GGA-PBE gives AlC2MgZr4 (space group P-6m2) an energy of formation of -0.61 eV/atom.
GGA-PBE predicts that Cd2HgTe3 (space group C222) (remark: doubtful: the gap is so narrow that the bands may be crossed or inverted) has a computed band gap of 0.06 eV.
GGA-PBE predicts that CdCs4HgTe2 (space group R-3m) (+1% biaxial strain in the (0001) plane) (remark: doubtful) has a hole mass (harmonic mean over directions) of 0.897 m_e.
DFT-LDA predicts that 4H-CSi (+2.4% shear strain between [11-20] and [1-100]) has an energy relative to the unstrained cell of 3.606 meV/atom and a shear stress of 4.725 GPa.
SevenNet-0 (machine-learned potential) predicts that NbP2Ta (space group Imm2) (remark: without LO-TO splitting) has a top optical phonon of 317 cm-1.
GGA-PBEsol predicts that SbSiSr (space group R3) has a density of 4.520 g/cm³, a mean distance to the nearest neighbour of 2.760 Å, a lattice constant a of 10.30 Å, a lattice constant c of 11.40 Å and a mean distance from the Sb site to its 3 nearest neighbours of 2.891 Å.
r²SCAN gives TiW (space group R3) a volume of 16.3 Å³/atom.
PET-OMat-S (machine-learned potential) predicts that B4InSb5 (space group Cm) has a lowest optical phonon at the zone centre (negative if imaginary) of 43.27 cm⁻¹.
GGA-PBEsol predicts that Ag2PdSn (space group Pm) has a density of states within about 0.2 eV of the Fermi level of 0.398 states/eV per atom.
MACE-MPA-0+D3(BJ) (machine-learned potential) gives GaAlN2 (space group P3m1) (-1.5% biaxial strain in the (0001) plane) a volume of 10.7 Å³/atom.
optB86b-vdW gives C2SiV (space group P3m1) (on the lattice of NbSiC2) a computed band gap of 0.00 eV.
GGA-PBE predicts that GeO8Ti3 (space group Cmmm) (+2.4% biaxial strain in the (010) plane, other dimensions held) has a hole mass (harmonic mean over directions) of 2.164 m_e, an energy relative to the unstrained cell of 20.38 meV/atom and a mean in-plane stress, positive in tension of 12.40 GPa.
PBE+D3 gives LiPZn (space group F-43m) a mean electron mass of 0.28 m_e.
SCAN predicts that MgO2Sn (space group P4/nmm) has a hole mass (harmonic mean over directions) of 0.702 m_e.
r2SCAN+rVV10 gives hexagonal BN a volume of 8.8 Å³/atom. Measurements on it find a volume of 9.04 Å³/atom (diffraction).
SevenNet-0 (machine-learned potential) gives Ta4NbWCN5 (space group Pm) (+0.75% uniaxial strain along [010]) an energy relative to the unstrained cell of 0.670 meV/atom and a uniaxial stress, positive in tension of 2.504 GPa.
SCAN gives CrB-type BV (+0.75% biaxial strain in the (001) plane) a density of states within about 0.2 eV of the Fermi level of 0.291 states/eV per atom and a mean Fermi velocity of 4.003 10⁵ m/s.
LDA (VWN) gives Ge3Ni2Pd2Si (space group Pm) (-3% biaxial strain in the (001) plane) a density of states within about 0.2 eV of the Fermi level of 0.361 states/eV per atom.
MACE-MPA-0 (machine-learned potential) predicts that CaO3Ti (space group Pm-3m) (on the lattice of SrTiO3) has a bulk modulus of 152 GPa. As measured, CaO3Ti (Pnma) has a bulk modulus of 171 GPa (high-pressure diffraction).
PBE+U gives MgNi2O3 (space group Immm) a lattice constant a of 2.990 Å, a lattice constant b of 4.221 Å and a lattice constant c of 8.931 Å.
SevenNet-l3i5 (machine-learned potential) predicts that BaCaHf2O6 (space group P4/mmm) has an elastic constant C44 of 65.66 GPa, a Poisson's ratio (Hill average) of 0.270, a longitudinal speed of sound in a polycrystal of 6.188 km/s, a transverse speed of sound in a polycrystal of 3.474 km/s and an elastic Debye temperature of 473.9 K.
PET-OMAD-S (machine-learned potential) gives Ga2N5Sc3 (space group C2/m) (remark: without LO-TO splitting) a top optical phonon of 618 cm-1.
GGA-PBE gives Fe3Ni3Pt (space group R3m) (-2.4% biaxial strain in the (0001) plane) a density of states within about 0.2 eV of the Fermi level of 0.878 states/eV per atom, a spin polarisation near the Fermi level of -60.36 %, a largest spin moment on one atom of 2.710 μB and a mean in-plane stress, positive in tension of -10.86 GPa.
GGA-PBE gives cubic perovskite NbO3Sr (+2.4% biaxial strain in the (001) plane) (remark: doubtful) an energy relative to the unstrained cell of 15.11 meV/atom.
MACE-MPA-0 (machine-learned potential) gives Au4O4V (space group I-42m) (+1% uniaxial strain along [001]) an energy relative to the unstrained cell of 0.297 meV/atom and a uniaxial stress, positive in tension of 0.571 GPa.
MACE-MPA-0 (machine-learned potential) gives Mg2Pb (space group Fm-3m) a shear modulus (Hill average) of 14.02 GPa, a Young's modulus (Hill average) of 36.80 GPa, an elastic constant C11 of 47.61 GPa, an elastic constant C12 of 25.11 GPa, an elastic constant C44 of 16.25 GPa and a Poisson's ratio (Hill average) of 0.312. In experiments on Mg2Pb (Fm-3m), the shear modulus is 28.3 GPa, the Young's modulus is 68.2 GPa, the C11 is 71.7 GPa, the C12 is 22.1 GPa, the C44 is 30.9 GPa and the Poisson's ratio is 0.21.
DFT-LDA predicts that C4Hf2MoZr (space group C2/m) has a density of states within about 0.2 eV of the Fermi level of 0.358 states/eV per atom.
SevenNet-0 (machine-learned potential) predicts that La2YAl3O9 (space group Cmmm) (+2.4% biaxial strain in the (001) plane) has an energy relative to the unstrained cell of 12.79 meV/atom and a mean in-plane stress, positive in tension of 7.630 GPa.
GGA-PBEsol gives WMoC2 (space group Pmm2) a density of states within about 0.2 eV of the Fermi level of 0.185 states/eV per atom and a mean Fermi velocity of 5.113 10⁵ m/s.
PET-OMat-S+D3(BJ) (machine-learned potential) gives CdZnO2 (space group P3m1) (+1% uniaxial strain along [0001]) a volume of 14.3 Å³/atom.
GGA-PBE gives Hf3S8Zr (space group Pmm2) a hole mass (harmonic mean over directions) of 0.395 m_e.
GGA-PBEsol gives AlB4Ta (space group Pmmm) (remark: doubtful: it includes the strain energy of another functional's geometry) an energy of formation of -0.34 eV/atom.